Formula	Space group	Case	Functional	Remark	Result	expt.
monoclinic ordered In₀.₅Ga₀.₂₅Al₀.₂₅N	Cm	uniaxial [100] strain of +2%, laterally clamped	DFT-PBE	-	energy difference ΔE with respect to the unstrained lattice 3.994 meV/atom; applied uniaxial stress (σ > 0 for tension) 4.871 GPa	-
trigonal ScGe₂SbTe₅	P3m1	-	HSEsol	-	calculated band gap 0.7 eV	-
trigonal InGa₂B₃N₆	P3m1	-	DFT-r2SCAN	-	calculated minimum direct band gap 0.885 eV	-
monoclinic CoPt₃Ni₄Si₈	Pm	-	DFT-r2SCAN	-	calculated band gap 0.0 eV	-
trigonal Sn₆C₅Ge	P3m1	-	rev-vdW-DF2	-	V/N 18 Å³/atom	-
orthorhombic Fe₃NiB₂	Fmm2	-	DFT-PBE	doubtful: it includes the strain energy of another functional's geometry	enthalpy of formation -0.2 eV atom⁻¹	-
cubic Cu₂O	Pn3̄m	-	DFT-PBE	-	calculated band gap 0.5 eV	band gap = 2.0 eV (bulk)
cubic diamond (C)	-	-	rev-vdW-DF2	-	calculated minimum direct band gap 5.622 eV	smallest direct gap = 7.3 eV (ultraviolet reflectance with Kramers-Kronig analysis)
hexagonal TaV₄N₅	P6̄m2	-	PET-OMat-S (machine-learned potential)	-	V/N 9 Å³/atom	-
triclinic Zr₂N₂O	P1	under uniaxial strain of -4.5% in the [001] direction	DFT-PBE	-	maximum first-shell bond length around zirconium 2.507 Å; mean transverse normal strain 1.111 %	-
BaSrNiWO6	F-43m	-1.6% uniaxial strain along [001]	DFT-PBEsol	-	V/N 12 Å³/atom	-
tetragonal SrSnTi₂Se₆	P4/mmm	-	DFT-PBE	-	V/N 25 Å³/atom	-
monoclinic Sr₂SeSO₂	Cc	-	DFT-PBEsol	doubtful: the cells may differ in a second way, such as a distortion that only some of them made, so their differences needn't come from the stated change	total energy with respect to the R3m-ordered phase -21.00 meV/atom	-
hexagonal CsVBr₃	P6₃/mmc	(101̄0) in-plane biaxial strain of +1.5%	DFT-r2SCAN	not the ground state	maximum spin magnetic moment on a single atom 2.583 μ_B; energy difference ΔE with respect to the unstrained lattice 1.645 meV/atom; mean biaxial stress (tension positive) 0.521 GPa	unstrained CsVBr3 (CsNiCl3 type, P63/mmc): ordered moment = 1.87 μB (for V, neutron diffraction)
monoclinic InGa₂As₃	Pm	50% unlike-species pairs, Pm ordering	DFT-r2SCAN	-	enthalpy of formation -0.4 eV atom⁻¹	-
A-type La₂O₃	-	under biaxial strain of -4.5% in the (112̄0) plane, other dimensions fixed	DFT-PBE	-	⟨ε∞⟩ 4.984; n∞ (orientational average) 2.232	unstrained La2O3 (P-3m1): electronic permittivity = 4 (from refractive index squared), refractive index = 2.03 (at 589 nm, only one index listed)
tetragonal CaTiO₂S	P4/mmm	constrained to the CaTiO₂Se lattice	WC	-	calculated band gap 0.8 eV	-
trigonal InBNP	P3m1	-	DFT-PBEsol	-	polycrystalline shear modulus in the Voigt-Reuss-Hill approximation 76.50 GPa; polycrystalline Young's modulus (Hill) 193.3 GPa; c11 250.6 GPa; c12 71.25 GPa; c13 55.79 GPa; c33 370.3 GPa	-
rhombohedral ordered GaP₀.₅Sb₀.₅	R3m	(0001) in-plane biaxial strain of -2%	DFT-r2SCAN	-	a-axis lattice constant 4.015 Å; cell length c 20.33 Å; density 5.128 g cm⁻³; mean nearest-neighbour distance 2.419 Å; minimum distance from Ga to its nearest neighbors 2.350 Å; maximum first-shell bond length around gallium 2.648 Å	-
FePI	Pmn21	-2% uniaxial strain along [010]	MACE-MPA-0 (machine-learned potential)	doubtful: it relaxed to a cell whose proportions differ from the given one's by over 8%; without LO-TO splitting	highest phonon wavenumber at q = 0 (without LO–TO splitting) 247 cm-1	-
monoclinic ordered Cd₀.₆Zn₀.₄S₀.₆Se₀.₄	Cm	uniaxial [001] strain of +2.25%, laterally clamped	optB88-vdW	-	hole effective mass (harmonic mean over directions) 0.243 m_e	-
tetragonal ZrTi₃NbN₅	I4mm	(001) in-plane biaxial strain of +1.2%	DFT-PBEsol	-	V/N 10 Å³/atom	-
hexagonal Mg₂ZnO₃	P6₃/mmc	-	PBE0	-	calculated minimum direct band gap 5.057 eV	-
AlN	Fm-3m	at 6 GPa	DFT-PBEsol	-	a-axis lattice constant 4.016 Å; density 4.205 g cm⁻³; mean nearest-neighbour distance 2.008 Å; minimum distance from N to its nearest neighbors 2.008 Å; maximum first-shell bond length around nitrogen 2.008 Å; volume strain εV -2.155 %	AlN (phase not stated) at ambient pressure: density = 3.26 g/cm³ (298 K, hexagonal); AlN (rock salt (B1), Fm-3m) at ambient pressure: a = 4.043 Å
trigonal TaSi₅C₆	P3m1	-	PET-OMat-S (machine-learned potential)	-	enthalpy of formation -0.1 eV atom⁻¹	-
tetragonal FeCoPtNi	P4mm	-	DFT-PBE	-	a-axis lattice constant 2.889 Å; cell length c 5.989 Å; density 12.24 g cm⁻³; mean nearest-neighbour distance 2.480 Å	-
orthorhombic LaBi₂	Cmmm	-	MACE-MPA-0 (machine-learned potential)	without LO-TO splitting	highest phonon wavenumber at q = 0 (without LO–TO splitting) 105 cm-1	-
CoBr₂	-	free-standing 2D crystal, constrained to the CoCl₂ lattice	DFT (LDA)	-	net magnetic moment μ 0.3 Bohr magnetons per atom	-
WS₂	-	free-standing 2D crystal	DFT-r2SCAN	-	ionization potential (IP) 5.9 eV	-
α-LiGaO₂	-	uniaxial [0001] strain of -1.5%, laterally clamped	PW91	-	calculated band gap 3.7 eV	unstrained LiGaO2 (Pna21): band gap = 5.6 eV (powder, optical band gap)
cubic EuPd₂	Fd3̄m	-	DFT-PBEsol	-	maximum spin magnetic moment on a single atom 6.550 μ_B	ordered moment = 7 μB (single crystal, for Eu, magnetization)
tetragonal TiVO₄	I4̄m2	at p = 8 GPa	MACE-MPA-0 (machine-learned potential)	-	V/N 11 Å³/atom	-